First-principles data

According to HSE06+D3, Be4Si2O7(OH)2 (Cmc21) has an energy of formation of -2.60 eV per atom. According to BEEF-vdW, zinc-blende mercury selenide has an energy of formation of -0.07 eV per atom. Measurements on HgSe (F-43m) find a formation enthalpy of -43.3 kJ/mol. According to PBE, C14 HfMn₂ (No. 194) has an energy of formation of -0.24 eV per atom. Experimentally, it has a formation enthalpy of -60.9 kJ/mol (powder, high-temperature direct synthesis calorimetry). At the RPBE level, rhombohedral cesium germanium chloride (No. 160) (remark: it relaxed far from the starting structure) shows an energy of formation of -1.37 eV per atom. According to optB88-vdW, zinc-blende cadmium selenide (No. 216) has an energy of formation of -0.60 eV per atom. Experiment gives CdSe (hexagonal, P63mc) a formation enthalpy of -144.8 kJ/mol (298 K). At the vdW-DF-cx level, CeSi (cerium monosilicide) (No. 62) shows an energy of formation of -0.63 eV per atom. At the PBEsol level, α-Sb₅O₇I (remark: it relaxed far from the starting structure) shows an energy of formation of -1.23 eV per atom. At the B3LYP level, orthorhombic strontium hydride shows an energy of formation of -0.67 eV per atom. Experiment gives it a formation enthalpy of -180.5 kJ/mol (298 K). At the PBE level, Ag2GeS3 (Cmc21) shows an energy of formation of -0.22 eV per atom. As measured, Ag2GeS3 (Cmc21) has a formation enthalpy of -198 kJ/mol (298 K, EMF). According to rev-vdW-DF2, B20 PdGa has an energy of formation of -0.64 eV per atom. When PdGa (P213) is measured, the formation enthalpy is -143 kJ/mol (give or take 0.024, by high-temperature direct synthesis calorimetry). At the r2SCAN+D3 level, rock-salt lithium iodide shows an energy of formation of -1.38 eV per atom. Experimentally, LiI (Fm-3m) has a formation enthalpy of -65.07 kcal/mol (298 K). According to MS2, cubic Laves phase HfCo₂ has an energy of formation of -0.35 eV per atom. Measurements on it find a formation enthalpy of -118 kJ/mol (by direct synthesis calorimetry). At the revTPSS level, B2 IrAl (Pm-3m) shows an energy of formation of -0.92 eV per atom. When it is measured, the formation enthalpy is -185.5 kJ/mol (powder, direct synthesis calorimetry). According to SCAN, KOH (potassium hydroxide) (No. 14) has an energy of formation of -1.47 eV per atom. Measurements on KOH (monoclinic, P21/m) find a formation enthalpy of -424.7 kJ/mol (298.15 K). According to HSEsol, RbPSe₆ (No. 29) has an energy of formation of -0.40 eV per atom. According to LDA, Ru₂TiSi (No. 225) has an energy of formation of -0.92 eV per atom. At the PBE+D3 level, antifluorite rubidium sulfide shows an energy of formation of -1.08 eV per atom. Experimentally, it has a formation enthalpy of -361 kJ/mol (298 K). According to LAK, CsLiSO₄ (cesium lithium sulfate) (No. 62) has an energy of formation of -2.08 eV per atom. At the BEEF-vdW, with its ensemble's spread level, AlB2-type hafnium diboride (No. 191) shows an energy of formation of -1.01 eV per atom. Experimentally, it has a formation enthalpy of -80 kcal/mol (298 K). According to optB88-vdW, A15 niobium-tin (No. 223) has an energy of formation of -0.14 eV per atom. Measurements on NbSn0.3333 (alloy, Pm-3n) find a formation enthalpy of -21.59 kJ/mol (298 K, Knudsen effusion mass spectrometry at high temperature). At the optB86b-vdW level, Mn₃O₄ (manganese(II,III) oxide) (No. 141) shows an energy of formation of -1.76 eV per atom. In experiments on it, the formation enthalpy is -1387.8 kJ/mol (298 K). According to LDA, FeOCl (Pmmn) has an energy of formation of -1.15 eV per atom. When FeOCl (Pmmn) is measured, the formation enthalpy is -411 kJ/mol (powder, 298.15 K, HCl solution calorimetry). According to r2SCAN, rock-salt zirconium nitride (No. 225) has an energy of formation of -1.94 eV per atom. Experiment gives ZrN (Fm-3m) a formation enthalpy of -87 kcal/mol (298 K). According to HSEsol, monoclinic KClO3 (P21/m) has an energy of formation of -0.78 eV per atom. In experiments on it, the formation enthalpy is -93.5 kcal/mol (monoclinic, 298 K).